Simulation summary

[PET-OMat-S (machine-learned potential)] PbCu₂S₂ (I4/mmm, tetragonal) (remark: without LO-TO splitting): highest Γ-point phonon frequency = 263 cm⁻¹
[DFT (LDA)] PbCd₄S₄Se (I4̄m2, tetragonal), (100) in-plane biaxial strain of -3%: calculated min. direct gap = 1.008 eV
[DFT (PBE)] HfWS₅ (I4mm, tetragonal), under 3 GPa: volume change = -6.239 %
[DFT (PBEsol)] rocksalt yttrium monosulfide: volume = 20.3 Å³ per atom [experiment: volume = 20.65 Å³/atom (diffraction)]